First-principles data

DFT (PBEsol) gives Cs2Pb2Br3I3 [Pmm2] (on the lattice of Cs2Pb2Cl3I3) a theoretical bandgap of 1.36 eV. As measured, Cs2Pb2Br3I3 (alloy, Pnma) has a band gap of 2.17 eV (film, 295 K, optical absorption).
rVV10 predicts that trigonal Se [P3121] (+3% biaxial strain in the (0001) plane) has a hole effective mass (harmonic mean over directions) of 0.345 m_e, a strain energy of 4.202 meV atom⁻¹ and an average in-plane stress (tensile positive) of 0.786 GPa. In the lab, unstrained Se (trigonal, P3121) shows a hole mass of 1.4 m_e (density-of-states).
DFT (PBE) predicts that dimanganese arsenide [P-62m] (at the lattice parameters of Mn2P) has a near-Fermi-level density of states (DOS, window half-width ≈ 0.2 eV) of 0.915 states/eV per atom, a spin polarization near the Fermi level of 53.48 % and a largest on-site spin moment of 2.528 Bohr magnetons. In experiments on unstrained Mn2As (phase not stated), the ordered moment is 3.5 μB (for Mn, site II, neutron diffraction).
r2SCAN meta-GGA gives a 2D sheet of antimony sulfide a theoretical bandgap of 1.43 eV.
DFT (PBEsol) gives Ba2PbSnO6 [P4/mmm] (-2.25% biaxial strain in the (001) plane) a relative change in the (001) interplanar spacing of 1.337 %.
SevenNet-0 (machine-learned potential) gives CdZnSSe [Pmm2] (+1.6% biaxial strain in the (001) plane) a strain energy of 1.919 meV atom⁻¹ and an average in-plane stress (tensile positive) of 0.766 GPa.
rev-vdW-DF2 predicts that GeSb2Te4 [R3m] has an a-axis length of 4.282 Å, a cell length c of 41.23 Å, a calculated density of 6.289 g/cc, a nearest-neighbor distance averaged over all atoms of 2.993 Å, a minimum distance from Te to its nearest neighbors of 2.853 Å and a longest Te bond length in the first coordination shell of 3.252 Å. Measurements on GeSb2Te4 (stable, layered, R-3m) find a density of 6.467 g/cm³ (calculated from lattice parameters).
r2SCAN meta-GGA predicts that Na3Hg [Fm-3m] (remark: without LO-TO splitting) has a highest optical phonon frequency at Γ of 152 cm^-1.
DFT (PBE) gives Mg4Bi2O9 [P-3c1] a hole effective mass (harmonic mean over directions) of 2.630 m_e.
PBE+U predicts that HgMnSbO4 [P4322] has an a-axis length of 6.564 Å and a cell length c of 9.427 Å.
DFT-LDA gives CaMg2 [I4/mmm] a theoretical bandgap of 0.00 eV.
PET-OMat-S (machine-learned potential) gives In3NPAs [P3m1] a lowest zone-centre optic mode frequency (negative when imaginary) of 40.78 cm^-1.
DFT-LDA predicts that InAl3O6 [R3] has an E_f of -2.98 eV per atom.
DFT (PBE) gives NbWMo2 [Cmm2] an a-axis length of 3.192 Å, a length of lattice vector b of 4.529 Å, a cell length c of 9.063 Å, a calculated density of 11.88 g/cc, a nearest-neighbor distance averaged over all atoms of 2.734 Å and a minimum distance from Nb to its nearest neighbors of 2.770 Å.
DFT (PBE) predicts that B2 AlCo [Pm-3m] has a polycrystalline longitudinal sound velocity of 7.280 km s⁻¹, a transverse sound velocity vt of the polycrystalline aggregate of 4.222 km s⁻¹ and a Debye temperature (elastic) of 616.5 K. Experiment gives it a Debye temperature of 630 K (calorimetric, adiabatic low-temperature calorimetry).
r2SCAN meta-GGA gives Ba2ZrTiO6 [Fm-3m] (+3% uniaxial strain along [001]) a conduction-band effective mass of 0.63 m_e.